First-principles data

NaGaO2 (R-3m)
functional: DFT-LDA
calculated energy band gap: 1.3 eV

Xe (Im-3m), at 0.5 GPa
functional: r2SCAN+D3(BJ)
photon energy at which the absorption coefficient reaches 10 μm⁻¹: 7.777 eV
R at 589 nm: 5.373 %
589 nm refractive index: 1.603
optical extinction coefficient at a wavelength of 589 nm: 0.000
193 nm refractive index: 1.873
optical extinction coefficient at a wavelength of 193 nm: 0.000
measured: Xe (solid, Fm-3m) at ambient pressure: refractive index 1.49 (40 K)

CoPt3Al12 (P4/mmm), -0.75% biaxial strain in the (001) plane
functional: PET-MAD-S 1.6 (machine-learned potential)
cell volume per atom: 14 Å³ per atom

GaBAs2 (R3m)
functional: DFT (PBEsol)
G_VRH: 61.86 GPa
Young's modulus (Voigt–Reuss–Hill average): 151.7 GPa
elastic stiffness coefficient c11: 173.3 GPa
elastic stiffness coefficient c12: 47.43 GPa
elastic stiffness coefficient c13: 42.54 GPa
elastic stiffness coefficient c33: 224.6 GPa

NaAuI6 (P-1)
functional: HSE06 hybrid DFT
formation energy per atom: -0.5 eV atom⁻¹

La2Ir3PdSi4 (P-4m2)
functional: vdW-DF3-opt2
formation energy per atom: -1.0 eV atom⁻¹

ScGe2InTe5 (P3m1)
functional: r2SCAN+rVV10
remark: doubtful: the gap is so narrow that the bands may be crossed or inverted
calculated energy band gap: 0.1 eV

SbBi3 (Im-3m)
functional: LAK
cell volume per atom: 36 Å³ per atom

TcF6 (R-3), P = 1 GPa
functional: DFT-LDA
cell volume per atom: 11 Å³ per atom

ordered Mo0.5W0.5S1.75Te0.25 (P3m1), uniaxial [11-20] strain of +1.6%
functional: rev-vdW-DF2
ΔE vs. the undeformed cell: 2.901 meV/atom
stress along the uniaxial loading direction (positive for tension): 3.077 GPa

C10H14O4Pt (P-1)
functional: r2SCAN+rVV10
remark: without LO-TO splitting
highest phonon wavenumber at q = 0 (without LO–TO splitting): 3189 cm^-1

BaScAuTe3 (Cmcm)
functional: DFT (PBEsol)
remark: without LO-TO splitting
highest phonon wavenumber at q = 0 (without LO–TO splitting): 205 cm^-1

Pd7Al (I4/mmm)
functional: GFN1-xTB (tight binding)
cell volume per atom: 15 Å³ per atom

Pb2MnWO6 (Fm-3m)
functional: r2SCAN meta-GGA
formation energy per atom: -1.9 eV atom⁻¹

YCu (Cmcm), on the lattice of YAu
functional: HSE06 hybrid DFT
bulk modulus: 43 GPa
measured: unstrained YCu (Pm-3m): bulk modulus 70.5 GPa (single crystal, from single-crystal elastic constants)

ZrMo2SnTe8 (P2/m), P = 4 GPa
functional: SCAN+rVV10
electronic DOS in a window of about ±0.4 eV centered on the Fermi energy: 0.559 states/eV per atom

ZrVSi2O7 (C2), (110)-layered antiferromagnetic order
functional: DFT (PBEsol)
largest single-site spin moment (m_max): 2.488 μB
energy relative to the ferromagnetically initialized configuration: -4.38 meV per V atom

Ti2WRu3Si3 (Amm2)
functional: r2SCAN meta-GGA
electronic DOS in a window of about ±0.2 eV centered on the Fermi energy: 0.656 states/eV per atom

TiIr2 (I41/amd)
functional: r2SCAN meta-GGA
formation energy per atom: -0.9 eV atom⁻¹

ZrCuAl (Imma)
functional: DFT (PBEsol)
formation energy per atom: -0.4 eV atom⁻¹

Pb4MgS5 (I4)
functional: PET-OMAD-S (machine-learned potential)
bulk modulus: 50 GPa

tetragonal perovskite KMnF3 (I4/mcm), uniaxial [001] strain of -3%
functional: DFT (PBEsol)
remark: not the ground state
magnetic moment: 1.0 μB per atom

Pd5Sn2 (P4/mmm)
functional: DFT (PBEsol)
elastic stiffness coefficient c33: 201.9 GPa
elastic stiffness coefficient c44: 82.84 GPa
ν (Hill average): 0.339
isotropic aggregate VP: 4.667 km/s
transverse wave speed cT in a polycrystalline solid: 2.304 km/s
Debye temperature from elastic wave velocities: 299.7 K

V5CdC2 (Immm)
functional: HSE06 hybrid DFT
electronic DOS in a window of about ±0.2 eV centered on the Fermi energy: 0.374 states/eV per atom